Computed values

Task: estimate the DFT-PBEsol result for Li$_{2}$AuCl in #225.
Answer: E$_{form}$ -0.8 eV/atom

Task: estimate the SevenNet-0 (machine-learned potential) result for niobium disulfide in #136 (at 2.5 GPa) (remark: without LO-TO splitting).
Answer: highest Γ-point phonon frequency 417 cm⁻¹
As measured, NbS2 (3-layer polytype, R3m) at ambient pressure has a highest zone-centre phonon of 450 cm⁻¹ (Raman spectroscopy).

Q: What does rVV10 give for CaPdZnGe in R3m?
A: The density of states within about 0.2 eV of the Fermi energy is 0.464 states/eV per atom and the average Fermi velocity is 5.574 10⁵ m/s.

Q: What does PET-OMat-S (machine-learned potential) give for Ag$_{3}$Cu$_{2}$In in #187 (remark: without LO-TO splitting)?
A: The highest Γ-point phonon frequency is 193 cm⁻¹.

Task: estimate the HISS result for PdCuAsO in #129.
Answer: calculated energy gap 0.0 eV

Q: What does r2SCAN+D3(BJ) give for bismuth oxyselenide in #139 (+0.5% uniaxial strain along [100])?
A: The cell volume per atom is 18 Å³/atom.
In the lab, unstrained Bi2O2Se (I4/mmm) shows a volume of 18.49 Å³/atom (diffraction).

Q: What does DFT-PBEsol give for LiAgAl2Te2Se2 in C2 (remark: doubtful)?
A: The hole effective mass (harmonic mean over directions) is 0.479 m₀.

Task: estimate the mBEEF result for ZrGe$_{2}$CuN in #123.
Answer: E$_{form}$ 0.1 eV/atom

Q: What does DFT-PBEsol give for Na$_{2}$LiTaSSe$_{3}$ in #8?
A: The calculated energy gap is 2.7 eV.

Q: What does RPA@r2SCAN give for t-zirconium dioxide (remark: doubtful: it includes the strain energy of another functional's geometry)?
A: The E$_{form}$ is -3.7 eV/atom.
When ZrO2 (phase not stated) is measured, the formation enthalpy is -1100.6 kJ/mol, or -3.8023 eV/atom (298 K).

Task: estimate the EAM (force field) result for TiPt$_{6}$Pd in #123 (+2% biaxial strain in the (001) plane) (remark: without LO-TO splitting).
Answer: highest Γ-point phonon frequency 238 cm⁻¹

Task: estimate the HLE16 result for ScInSb2Se6 in Pm (remark: doubtful).
Answer: one-third of the trace of the high-frequency dielectric tensor 9.739 and mean long-wavelength refractive index 3.121

Task: estimate the mBJ result for AlHfNbO$_{6}$ in #163.
Answer: calculated min. direct gap 3.646 eV

Q: What does DFT (LDA) give for ordered Sn$_{0.125}$Ge$_{0.75}$Si$_{0.125}$ in #160?
A: The density of states within about 0.2 eV of the Fermi energy is 0.034 states/eV per atom.

Task: estimate the PET-OMat-S (machine-learned potential) result for CsMg$_{2}$Cd$_{2}$Bi$_{3}$ in #99 (remark: without LO-TO splitting).
Answer: highest Γ-point phonon frequency 212 cm⁻¹

Task: estimate the DFT (r2SCAN) result for BaW$_{2}$Se$_{6}$ in #12.
Answer: cell volume per atom 29 Å³/atom